Simulation summary

Task: estimate the DFT-HSE06 result for LaScS2 (space group P4/mmm).
Answer: V/N 22 Å3/atom

Task: estimate the HISS result for BaMgAg (space group P4/nmm).
Answer: bulk modulus B 21 GPa

Q: What does DFT-r2SCAN give for TaNi4Al5 (space group P4/mmm)?
A: The lattice constant a is 2.853 Å, the lattice parameter c is 15.57 Å, the ρ is 7.218 g cm⁻³ and the mean NN distance is 2.511 Å.

Task: estimate the PET-OMAD-S+D3(BJ) (machine-learned potential) result for CdTiTeO6 (space group P312).
Answer: V/N 12 Å3/atom

Task: estimate the SevenNet-l3i5 (machine-learned potential) result for TiAg2Au (space group Fmmm).
Answer: V/N 18 Å3/atom

Q: What does MACE-MPA-0 (machine-learned potential) give for Mg3Pt2In (space group P4/mmm) (remark: without LO-TO splitting)?
A: The highest Γ-point phonon frequency is 279 cm^-1.

Task: estimate the DFT-r2SCAN result for Ni3Sn (space group P63/mmc) (-1.6% (10-10) biaxial strain).
Answer: average DOS within approximately ±0.2 eV of the Fermi level 0.559 states/eV per atom, total energy per atom referenced to zero strain 6.851 meV atom⁻¹ and half-trace of the in-plane stress tensor (compression negative) -5.607 GPa

Task: estimate the DFT-HSE06 result for LaCu2InO4 (space group P-3m1).
Answer: calculated lowest direct band-gap energy E_dir 2.377 eV

Task: estimate the DFT-PBEsol result for RuAuBi2O6 (space group R3).
Answer: net magnetic moment μ 0.0 μ_B/atom

In experiments on unstrained AgInTe2 (I-42d), the band gap is 1.04 eV.
Task: estimate the DFT-PBEsol result for chalcopyrite AgInTe2 (-0.8% (100) biaxial strain) (remark: doubtful: the gap is so narrow that the bands may be crossed or inverted).
Answer: calculated energy band gap 0.1 eV

Task: estimate the DFT-PBEsol result for Ni9In2Sb (space group P-3m1).
Answer: ΔE_mix vs. Pm-3m Ni3In and Pm-3m Ni3Sb -23.28 meV atom⁻¹, ν_VRH 0.317, speed of sound (longitudinal, polycrystalline) 5.427 km s⁻¹, shear sound speed (polycrystalline) 2.810 km s⁻¹ and Θ_D (elastic) 404.2 K

Task: estimate the DFT-HSE06 result for ScTaO4 (space group C2/c) (-1.2% biaxial strain in the (001) plane) (remark: without LO-TO splitting).
Answer: highest Γ-point phonon frequency 844 cm^-1

Q: What does vdW-DF3-opt1 give for InGa3Te2S2 (space group P3m1) (at 6 GPa) (remark: without LO-TO splitting)?
A: The highest Γ-point phonon frequency is 326 cm^-1.

Task: estimate the DFT-r2SCAN result for CsLi2AsBr6 (space group R-3) (remark: doubtful).
Answer: effective mass of electrons 0.98 m_e

Q: What does BLYP+U give for CaY2InS (space group P4/mmm)?
A: The calculated energy band gap is 0.0 eV.

Task: estimate the HSE12 result for Ta2Mn2Ir3Rh (space group Fmmm).
Answer: wavenumber of the lowest-lying optical phonon at the Brillouin zone centre (negative if imaginary) -81.23 cm^-1

Task: estimate the TM result for RuIrGa2 (space group Fm-3m).
Answer: V/N 14 Å3/atom

Q: What does SevenNet-0 (machine-learned potential) give for La6IrO12 (space group R-3)?
A: The V/N is 16 Å3/atom.

Q: What does DFT-HSE06 give for HfZrGe2O8 (space group Cm) (in the unit cell of HfTiGe2O8)?
A: The mean NN distance is 1.875 Å and the average Zr-site bond length (6 nearest neighbors) is 2.049 Å.

Task: estimate the DFT-HSE06 result for SrMg2Y (space group Fm-3m).
Answer: average DOS within approximately ±0.2 eV of the Fermi level 0.752 states/eV per atom, mean Fermi velocity ⟨v_F⟩ 4.850 10⁵ m/s, arithmetic mean of the Voigt and Reuss shear moduli 18.97 GPa, VRH Young's modulus 47.21 GPa, elastic constant C11 43.17 GPa and elastic constant C12 24.51 GPa

Task: estimate the DFT-r2SCAN result for Ti4Bi2Sb5As (space group Amm2).
Answer: first-shell Bi bond distance (max.) 3.001 Å

Q: What does vdW-DF3-opt2 give for PdPtAgGa (space group I4/mmm)?
A: The V/N is 15 Å3/atom.

Task: estimate the optB86b-vdW result for VAu (space group P4/mmm) (in the unit cell of VPt).
Answer: product of resistivity and electron mean free path in the ab plane 4.731 10⁻¹⁶ Ω m² and c-axis resistivity–mean free path product 9.344 10⁻¹⁶ Ω m²

Task: estimate the DFT-PBEsol result for Cs2ScInTe4 (space group C2).
Answer: bulk modulus B 12 GPa